Computed values

1. fcc Fe(110) surface (Fm-3m, #225), thickness t = 4.9 Å: GGA-PBE surface energy σ 2.3 J m-2 [experimental value: Fe (γ, Fm-3m): mean surface energy = 2.1 J/m² (polycrystal)]
2. AlGa2Li3O6 (C2/m, #12): GGA-PBEsol (remark: without LO-TO splitting) ω_max(Γ) 603 cm⁻¹
3. SnSiO4 (Cmmm, #65), P replacing O (3-fold site), 1 out of 16: GGA-PBE total spin magnetic moment of the cell 1 μB, maximum local spin moment 0.346 μB
4. AgAu (R-3m, #166), neutral O interstitial, 32-atom supercell: GGA-PBE largest host-atom relaxation distance 0.316 Å
5. NbTaLi2O6 (R3, #146), Mo replacing Ta, 1 out of 4: AM05 (remark: doubtful) total spin magnetic moment of the cell 0.333 μB, maximum local spin moment 0.190 μB
6. L21 SnFe2Ti, neutral Ti monovacancy, 32-atom supercell: GGA-PBE average outward movement of the atoms coordinating the defect site 0.008 Å, largest host-atom relaxation distance 0.038 Å
7. Zn2CaSb2 (P-3m1, #164), Cu replacing Zn, 1 out of 12: r²SCAN substitution energy E_sub 0.5 eV
8. Li5Mg (P-6m2), (11-20) surface, 7.7 Å film: GGA-PBEsol mean nearest-neighbour distance 2.983 Å, vertical distance between the film's topmost and bottommost nuclei 6.662 Å, min. internuclear distance 2.959 Å
9. NbTaC2 (P4/mmm, #123), Hf replacing Nb, 1 out of 8: rev-vdW-DF2 D(E) averaged from about 0.4 eV below to about 0.4 eV above EF 0.340 states/eV per atom
10. AlInO3 (P63/mmc, #194): PBE+D3 calculated energy band gap 2.3 eV
11. AlGa2PAs2(11-20) surface (P3m1, #156), thickness t = 4.0 Å: GGA-PBEsol electron affinity χ 3.8 eV
12. Ir2RuTiO8 (Pmmm, #47), neutral Ru on the Ir site (site 2 of 2), relative to the pure elements, supercell of 24 atoms: r²SCAN (remark: doubtful: it includes the strain energy of another functional's geometry) formation enthalpy -1.0 eV
13. Al4P2AsSb (R3m, #160): revPBE+D3(BJ) (remark: doubtful: it includes the strain energy of another functional's geometry) E_form -0.3 eV/atom
14. Sb2Se3 (Pnma), sheet, 2 layers: PBE+D3(BJ) energy of cleavage 0.5 J m-2
15. SnZnO3 (C2/m, #12): GGA-PBEsol CBM effective mass 0.17 m₀
16. ZrO2, (100) film, about 9 Å thick, with Ti for the outermost Zr: GGA-PBE ionization potential 6.0 eV
17. MoWS2Se2 (Pm, #6), 2D sheet, 2L: HSE06@PBE calculated direct gap Eg,dir 2.026 eV [experimental value: MoWS2Se2 (alloy, P63/mmc): optical gap = 1.74 eV (nanostructure, UV-Vis absorbance)]
18. NbYO4(001) surface (P2/c, #13), thickness t = 5.3 Å: LDA ionization potential 7.4 eV
19. NaBiTi2O6 (C2/m): LAK (remark: doubtful: it includes the strain energy of another functional's geometry) E_form -2.7 eV/atom
20. BN (P-6m2), sheet, 2 layers: non-SCC DFTB+LJ (tight binding) CBM effective mass 0.53 m₀
21. ZrOS (P3m1, #156), 2D sheet, 2L: LDA (remark: doubtful) electron affinity χ 3.4 eV
22. CuSe2 (Pnnm): GGA-PBE a-axis length 5.061 Å, unit-cell edge length b 6.226 Å, length of lattice vector c 3.814 Å, density 6.121 g/cm³, mean nearest-neighbour distance 2.442 Å, min. internuclear distance 2.374 Å [experimental value: a = 5.023, b = 6.196, c = 3.747 Å (on the paper's own axes)]
23. ScSbSeTe2 (R3m, #160), 2D sheet, 1-layer: optB88-vdW (remark: doubtful) ionization potential 5.9 eV
24. WSBr(001) surface (F-43m, #216), thickness t = 15.1 Å: HSE06@PBE calculated energy band gap 1.4 eV
25. In2GaAl3As6 (C2/m): r²SCAN D(E) averaged from about 0.4 eV below to about 0.4 eV above EF 0.317 states/eV per atom
26. Al2Ga2SbAs3 (R3m, #160): GGA-PBE (remark: doubtful) E_form -0.3 eV/atom
27. BeTeO4 (I-4), In substituting for Be, 1 in 5: r²SCAN a-axis length 5.086 Å, length of lattice vector c 7.441 Å, ⟨dNN⟩ (dopant site, 4-fold coordination) 2.056 Å, ΔV/V (per-atom volumes) 8.392 %
28. In4AsSb3 (P-43m, #215): r²SCAN volume 34 Å³ per atom
29. graphite (C) (P63/mmc): rev-vdW-DF2 volume 9 Å³ per atom [experimental value: volume = 8.82 Å³/atom (diffraction)]
30. Bi2GeO5 (Cmc21, #36), neutral Bi monovacancy, relative to the pure elements, supercell of 32 atoms: SevenNet-l3i5 (machine-learned potential) formation enthalpy 6.5 eV
31. PdZn (R-3m), (11-20) surface, 4.2 Å film: GGA-PBE (remark: doubtful: it includes the strain energy of another functional's geometry) surface energy σ 1.2 J m-2
32. LuTlAsCl (R3m), sheet, 2 layers: HSE06@PBE (remark: doubtful) ionization potential 5.4 eV